formula, space group, case, theory, remark, result, observed
K3CO3F, "R-3c, No. 167", +2% biaxial strain in the (10-10) plane, DFT (LDA), -, calculated band gap 3.39 eV, -
PbCdSe2, "Cm, No. 8", -, DFT-PBEsol, -, density 7.858 g/cm³; mean distance to the nearest neighbour 2.874 Å; lattice constant a 21.52 Å; lattice constant b 4.161 Å; lattice constant c 7.170 Å; β of the conventional cell 109.4 °, -
BaS, "P63/mmc, No. 194", +2.4% uniaxial strain along [1-100], PET-OMat-S (machine-learned potential), without LO-TO splitting, highest zone-center phonon 221 cm-1, unstrained BaS (Fm-3m): highest zone-centre phonon 150 cm⁻¹ (infrared reflection TO mode)
HfSe2, Pa-3, -, PET-OMAD-S+D3(BJ) (machine-learned potential), -, volume 22.5 Å³/atom, -
AlBN2, "Cm, No. 8", +1% biaxial strain in the (001) plane, DFT-PBEsol, doubtful, hole mass (harmonic mean over directions) 0.957 m_e, -
Hf4ZrCN4, "R3m, No. 160", -, PET-MAD-S 1.6 (machine-learned potential), -, lowest optical phonon at the zone centre (negative if imaginary) 75.04 cm⁻¹, -
Ru3Ir, "P-6m2, No. 187", -, MACE-MPA-0 (machine-learned potential), -, volume 14.0 Å³/atom, -
Cd2SSe, "P3m1, No. 156", -, DFT-PBEsol, -, lattice constant a 4.215 Å; lattice constant c 20.66 Å; density 5.263 g/cm³; mean distance to the nearest neighbour 2.567 Å; shortest distance from Cd to its first shell of neighbours 2.525 Å; longest distance from Cd to its first shell of neighbours 2.639 Å, -
HfSnS4, "P-3m1, No. 164", -, GW (G0W0 from LDA), -, calculated band gap 1.84 eV, -
PbO, -, two-dimensional crystal, PBE0@PBE, -, ionization potential 6.07 eV, -
L12 TaCo3, -, +0.75% biaxial strain in the (110) plane, BLYP, -, volume 12.6 Å³/atom, unstrained TaCo3 (Pm-3m): volume 12.36 Å³/atom (diffraction)
ScCoO3, "P4mm, No. 99", at 3 GPa, DFT-PBEsol, -, lattice constant a 3.389 Å; lattice constant c 4.618 Å; density 4.754 g/cm³; mean distance to the nearest neighbour 1.890 Å; mean distance from the Co site to its 6 nearest neighbours 1.985 Å, -
β-Zr, "Im-3m, No. 229", at 1.5 GPa, EAM (force field), -, volume 22.5 Å³/atom, Zr (Im-3m) at ambient pressure: volume 23.72 Å³/atom (diffraction)
SiGe, "Cm, No. 8", +3.6% biaxial strain in the (001) plane, revTPSS, -, "energy relative to the unstrained cell 27.09 meV/atom; mean in-plane stress, positive in tension 5.306 GPa", -
InAlP2, "P-4m2, No. 115", +2% uniaxial strain along [001], DFT (r2SCAN), -, volume 23.1 Å³/atom, -
Mo2VN3, "P-3m1, No. 164", at 1.5 GPa, PET-OMat-S (machine-learned potential), doubtful: it relaxed to a cell whose proportions differ from the given one's by over 8%, volume 9.7 Å³/atom, -
TaNbN2, "Imm2, No. 44", -3% biaxial strain in the (100) plane, DFT (LDA), -, calculated band gap 0.00 eV, -
KNbF6, "P42/mcm, No. 132", -, SevenNet-l3i5 (machine-learned potential), -, volume 17.9 Å³/atom, KNbF6 (P-4c2): volume 16.85 Å³/atom (diffraction)
SmCo2Al3, "P6/mmm, No. 191", +1% biaxial strain in the (0001) plane, DFT-PBEsol, -, volume 16.0 Å³/atom, -
NiCr2Se4, Fd-3m, +0.75% uniaxial strain along [001], MACE-MPA-0 (machine-learned potential), -, volume 19.4 Å³/atom, -
Cd4Pb2SeS5, "P3m1, No. 156", -, DFT (LDA), -, formation energy -0.55 eV/atom, -
NbV, "Pm-3m, No. 221", on the lattice of NbW, SCAN, -, magnetic moment 0.75 μB/atom, -
Ba3GaPO7, "P63mc, No. 186", -, DFT-PBE, -, calculated band gap 3.36 eV, -
BaCo2SbAsO8, "R3, No. 146", -, MACE-MPA-0 (machine-learned potential), -, volume 14.9 Å³/atom, -